Calculated properties

Experimentally, CeO2 (Fm-3m) has a smallest direct gap of 3.37 eV (fluorite, powder, diffuse reflectance). LAK gives cubic ceria a calculated smallest direct gap of 2.241 eV.
HISS gives monoclinic GeSiCSn (space group Cc) (10 GPa) a calculated smallest direct gap of 0.678 eV.
HSE06+D3(BJ) gives triclinic Si3GeTe4I4 (space group P1) (-2.25% (010) biaxial strain) a calculated smallest direct gap of 1.256 eV, an energy relative to the unstrained structure of 4.248 meV atom⁻¹ and a mean in-plane stress σ_∥ (positive = tensile) of -0.991 GPa.
HISS gives LuScAu2O6 (space group P2/m) (+4.5% biaxial strain in the (100) plane, other dimensions held) a calculated smallest direct gap of 2.445 eV, an energy relative to the unstrained structure of 68.05 meV atom⁻¹ and a mean in-plane stress σ_∥ (positive = tensile) of 16.63 GPa.
HSE06 gives triclinic BaB2SiSe6 (space group P1) a calculated smallest direct gap of 3.275 eV.
PBEsol gives monoclinic Ba4PI4Br (space group C2/m) (+0.8% (100) biaxial strain) a calculated smallest direct gap of 1.601 eV.
HSE06 predicts that rhombohedral TaLi7O6 (space group R3) (-2.25% (11-20) biaxial strain) has a calculated smallest direct gap of 6.367 eV.
M08-HX gives orthorhombic Al3As2Sb (space group Imm2) (ε_biax = +4.5% in the (010) plane, all other strains zero) a calculated smallest direct gap of 3.732 eV.
HSE06 predicts that cubic Cs3OI (space group Pm-3m) (in the unit cell of Rb3OI) has a calculated smallest direct gap of 1.664 eV.
r²SCAN gives GaBAs2 (space group P3m1) (+2.4% biaxial strain in the (0001) plane, other dimensions held) a calculated smallest direct gap of 0.213 eV.
HSE06 gives Cs3TaS2Se2 (space group Fmm2) (+1% biaxial strain in the (001) plane) a calculated smallest direct gap of 3.401 eV, an energy relative to the unstrained structure of 0.802 meV atom⁻¹ and a mean in-plane stress σ_∥ (positive = tensile) of 0.311 GPa.
CAM-B3LYP gives monoclinic AlGa3InAs2Sb3 (space group Cm) (6 GPa) a calculated smallest direct gap of 4.100 eV.
DD-PBE0 predicts that trigonal CdTlAsCl6 (space group P312) has a calculated smallest direct gap of 4.816 eV.
r²SCAN gives trigonal Zr2HfSiC4 (space group P3m1) (ε_biax = +1.5% in the (11-20) plane, all other strains zero) a calculated smallest direct gap of 1.214 eV.
HSE06 gives tetragonal AlGa2BN4 (space group P-42m) a calculated smallest direct gap of 4.282 eV.
HSEsol predicts that orthorhombic Li2KSb (space group Pmmn) (in the unit cell of KLi2As) has a calculated smallest direct gap of 1.481 eV.
LDA gives monoclinic KRbSb2S4 (space group C2) (+0.8% (001) biaxial strain) a calculated smallest direct gap of 1.746 eV.
r²SCAN gives NaCaAt3 (space group P63/mmc) (at 2 GPa) a calculated smallest direct gap of 2.115 eV.
PBE0 gives tetragonal Al2SiS (space group I-42d) (uniaxial [100] strain of +1%) a calculated smallest direct gap of 2.790 eV.
In the lab, Kr (solid, Fm-3m) at ambient pressure shows a band gap of 11.7 eV (20 K, optical absorption). ωB97X predicts that cubic Kr (krypton) (space group Pm-3n) (6 GPa) has a calculated smallest direct gap of 13.15 eV.
HSE06 predicts that HfZrO4 (space group Pmn21) (-1.5% uniaxial strain along [100]) has a calculated smallest direct gap of 4.483 eV.
Experimentally, unstrained AgGaS2 (I-42d) has a band gap of 2.6 eV. DD-r²SCANH predicts that chalcopyrite silver gallium sulfide (-1.5% (001) biaxial strain) has a calculated smallest direct gap of 2.616 eV.
PBEsol gives La2ZnNiO6 (space group R-3) a calculated smallest direct gap of 1.009 eV.
HSE06 predicts that monoclinic Ag3NaCl2I2 (space group C2) has a calculated smallest direct gap of 2.978 eV and an orientationally averaged effective hole mass (harmonic average) of 0.878 mₑ.
HSE06 predicts that tetragonal Cs2PoI6 (space group I4/m) has a calculated smallest direct gap of 2.348 eV.
HSE06 predicts that CdZn2S3 (space group Imm2) has a calculated smallest direct gap of 2.772 eV.
r²SCAN+SOC gives monoclinic HgPdTl2I6 (space group C2/m) a calculated smallest direct gap of 1.357 eV.
rVV10 gives monoclinic YClBr2 (space group C2/m) (+0.75% (001) biaxial strain) a calculated smallest direct gap of 3.581 eV.
HSE06 gives tetragonal La3O4Br (space group P4/mmm) a calculated smallest direct gap of 4.187 eV.
r²SCAN predicts that KIrS2 (space group P3m1) has a calculated smallest direct gap of 1.451 eV.
HSE06 gives Cu2In2Te3S (space group C2) a calculated smallest direct gap of 1.017 eV and an orientationally averaged effective hole mass (harmonic average) of 0.247 mₑ.
When ZnLaAsO (tetragonal ZrCuSiAs-type, P4/nmm) is measured, the band gap is 1.5 eV (quoted from earlier work). HSE06 predicts that rhombohedral ZnLaAsO (space group R-3m) has a calculated smallest direct gap of 1.691 eV.